Computed values

According to DFT-r2SCAN, CaFe2O4-type CaCo$_2$O$_4$(302) surface (non-spin-polarized) has a surface energy γ of 2.07 J/m2.
At the r²SCAN+rVV10 level, NaCSO$_3$F$_3$ (R$\bar{3}$, #148) shows a shear modulus μ of 10 GPa and a Young's modulus of 26 GPa.
At the DFT-HSE06 level, AgZnGaS$_3$ (I$\bar{4}$2d, #122) shows a theoretical minimum direct energy gap of 2.43 eV and a theoretical band-gap energy (incl. SOC) of 2.42 eV.
In experiments on TiO2 (P42/mnm), the volume is 10.41 Å³/atom (diffraction). At the r²SCAN+U+rVV10 level, rutile TiO2 (P42/mnm) shows a mean atomic volume of 10.4 Å^3/atom.
At the r²SCAN+rVV10, against HSE06's band edges level, Sb on Te's site in Ga2Te3 (Cc) shows an ionization energy of the deepest defect level, measured from the nearer band edge of 0.25 eV, a donor ionization energy of 1.32 eV, an acceptor charge transition level referenced to the VBM of 0.25 eV, a classical capture barrier of 0.69 eV and an acceptor-related emission peak energy of 0.84 eV.
According to r²SCANh, Cu$_{16}$Hg$_7$BeGe$_8$S$_{32}$ (Cm, #8) has a mass per unit volume of 5.37 g/cm^3 and a decomposition energy (negative if stable) of 9 meV atom⁻¹.
At the DFT-r2SCAN level, MgAu$_8$Sn$_2$ (Immm, #71) shows a net magnetization of 0.00 μB/atom.
At the HSE06 with spin-orbit coupling where it matters, averaged at 300 K, over all directions level, Pb2TeSe (R-3m) shows a direction-averaged hole mass from HSE06 of 0.07 m₀.
At the DFT-r2SCAN level, MgCuAs(410) surface (Pnma, #62) shows a r2SCAN energy change on adsorption of CO$_2$ without dissociation of -0.34 eV.
According to r²SCAN, against HSE06's band edges, a bromine interstitial defect in Ga$_2$SnO$_4$ (Ama2, #40) has a donor ionization energy of 2.28 eV, an acceptor charge transition level referenced to the VBM of 1.89 eV and an ionization energy of the deepest defect level, measured from the nearer band edge of 1.89 eV.
According to r²SCAN+rVV10, a neutral barium-site vacancy in Ba$_2$SnTe$_3$ (P$\bar{3}$m1, #164) has a net moment change per monovacancy (ΔM$_{vac}$) of 0.00 Bohr magnetons.
According to DFT-r2SCAN, SrBiO3 (P21/c) has an elongation ratio of the Wulff shape of 1.01, a flatness of the Wulff polyhedron of 1.023, a percentage of total facet area from the dominant form in the equilibrium morphology of 28 %, a ⟨γ⟩_Wulff of 0.72 J/m2, a nanoparticle formation energy (size 5 nm) of -1.907 eV per atom and a sphericity of the equilibrium crystal shape of 0.94.